Mn3TeO6 (R-3): theory against experiment

Lattice constant a
- calculated, PBE+U: 8.984 Å
- calculated, r2SCAN: 8.863 Å
- calculated, PBEsol: 8.824 Å
- expt.: 8.875 Å (Mg3TeO6 type, X-ray diffraction)

Lattice constant c
- calculated, r2SCAN: 10.67 Å
- calculated, PBEsol: 10.69 Å
- calculated, PBE+U: 10.85 Å
- expt.: 10.673 Å (293 K, diffraction)
- expt.: 10.673 Å (rhombohedral, ceramic, hexagonal setting, diffraction)
- expt.: 10.65 Å (5 K, neutron powder diffraction)

Volume
- calculated, r2SCAN+U: 12.21 Å³/atom
- calculated, r2SCAN+U+rVV10: 12.08 Å³/atom
- calculated, PBEsol: 12.02 Å³/atom
- calculated, PBE+U: 12.63 Å³/atom
- calculated, HSE06: 12.1 Å³/atom
- calculated, r2SCAN+rVV10: 11.91 Å³/atom
- calculated, r2SCANh: 11.99 Å³/atom
- calculated, MACE-MPA-0 (machine-learned potential): 12.75 Å³/atom
- calculated, r2SCAN: 12.03 Å³/atom
- expt.: 12.11 Å³/atom (293 K, diffraction)

Band gap
- calculated, GW (G0W0@r2SCAN): 2.08 eV
- calculated, r2SCAN+U: 1.55 eV
- calculated, TASK: 1.43 eV
- calculated, r2SCAN+U+rVV10: 1.59 eV
- calculated, r2SCAN+rVV10: 0.60 eV
- calculated, r2SCANh: 2.27 eV
- calculated, r2SCAN: 1.06 eV
- calculated, PBEsol: 0.00 eV
- calculated, PBEsol+DMFT: 2.77 eV
- calculated, HSEsol: 1.93 eV
- calculated, HSE06: 2.69 eV
- expt.: 2.6 eV (optical gap, from a plot for an indirect gap, at room temperature, by diffuse reflectance, on a powder)

Density
- calculated, r2SCAN+U: 5.28 g/cm³
- calculated, HSE06: 5.33 g/cm³
- calculated, r2SCAN+rVV10: 5.41 g/cm³
- calculated, r2SCAN: 5.36 g/cm³
- calculated, PBEsol: 5.366 g/cm³
- calculated, r2SCAN+U+rVV10: 5.34 g/cm³
- calculated, r2SCANh: 5.38 g/cm³
- expt.: 5.31 g/cm³ (Mg3TeO6 type, X-ray density)
- expt.: 5.19 g/cm³ (Mg3TeO6 type, pycnometry)

Curie-Weiss temperature
- calculated, r2SCAN+U: -79 K
- expt.: -125 K (Mg3TeO6 type, fit above about 100 K, magnetic susceptibility)
- expt.: -120 K